GaPd2Mn [Fm-3m, no. 225]
functional: OFR2
net spin moment: 1.0 μ_B/atom

PtNi [Pm-3m, no. 221], on the lattice of NiAl
functional: HSE
net spin moment: 0.7 μ_B/atom
measured: unstrained PtNi (disordered, Fm-3m): saturation moment per atom 0.25 μB (disordered, vibrating sample magnetometer)

Pt3CoO6 [Cmmm, no. 65]
functional: LDA+U
remark: not the ground state
net spin moment: 0.3 μ_B/atom

MnCaSrSeO6 [I-4, no. 82]
functional: GGA-PBEsol
remark: not the ground state
net spin moment: 0.3 μ_B/atom

InVZr2 [P4/mmm, no. 123], on the lattice of Zr2TaIn
functional: HSE
remark: doubtful
net spin moment: 0.4 μ_B/atom

HfCrAs2 [P-3m1, no. 164], +1% biaxial strain in the (0001) plane
functional: HSE
net spin moment: 0.0 μ_B/atom

CuCo2Ni2 [C2/m]
functional: GGA-PBEsol
net spin moment: 0.8 μ_B/atom

CrTiNa2Te4 [P2/m, no. 10]
functional: optB88-vdW
net spin moment: 0.5 μ_B/atom

Co3V2 [I4/mmm, no. 139]
functional: LDA
remark: doubtful
net spin moment: 0.3 μ_B/atom

CuSeO3 [P21/m]
functional: HSE
net spin moment: 0.2 μ_B/atom
measured: CuSeO3 (Pnma): saturation moment per atom 0.16 μB (powder, SQUID magnetometry in 1 T)

KScMnCl6 [P312]
functional: r2SCAN+rVV10
net spin moment: 0.6 μ_B/atom

VRuHfSi2 [I-4m2, no. 119]
functional: HISS
net spin moment: 0.4 μ_B/atom

Sn4Cr [Im-3m, no. 229]
functional: AM05
net spin moment: 0.5 μ_B/atom

Ni4SnSiO8 [F-43m], at 4 GPa
functional: LDA+U
net spin moment: 0.6 μ_B/atom

NiCu2O2 [P-3m1, no. 164]
functional: LDA
net spin moment: 0.2 μ_B/atom

SnMnS4 [P2/m, no. 10], +3% shear strain between [010] and [001]
functional: MS-PBEl
net spin moment: 0.5 μ_B/atom

CrSrF6 [P312, no. 149], on the lattice of SrMoF6
functional: GGA-PBEsol
net spin moment: 0.2 μ_B/atom

Ti2MnB6 [R-3m]
functional: LDA
net spin moment: 0.2 μ_B/atom

AuCo3Ca2 [R-3m, no. 166], +2% biaxial strain in the (10-10) plane
functional: r2SCAN+rVV10
net spin moment: 0.7 μ_B/atom

K2FeGeTe4 [I-42m], +1% uniaxial strain along [001], other dimensions held
functional: M06-SX
remark: doubtful: the cell isn't fully relaxed
net spin moment: 0.5 μ_B/atom

PtZn5V2 [C222, no. 21]
functional: WC
net spin moment: 0.4 μ_B/atom

Mn3Ba2As2O2 [I-4m2, no. 119]
functional: GGA-PBEsol
net spin moment: 0.5 μ_B/atom

L12 FeNi3 [Pm-3m, no. 221]
functional: mBEEF
net spin moment: 1.3 μ_B/atom
measured: saturation moment per atom 1.22 μB (single crystal, 300 K, atomically ordered, volume magnetization)

MnW2S4Se2 [P3m1, no. 156]
functional: r²SCAN
remark: not the ground state
net spin moment: 0.3 μ_B/atom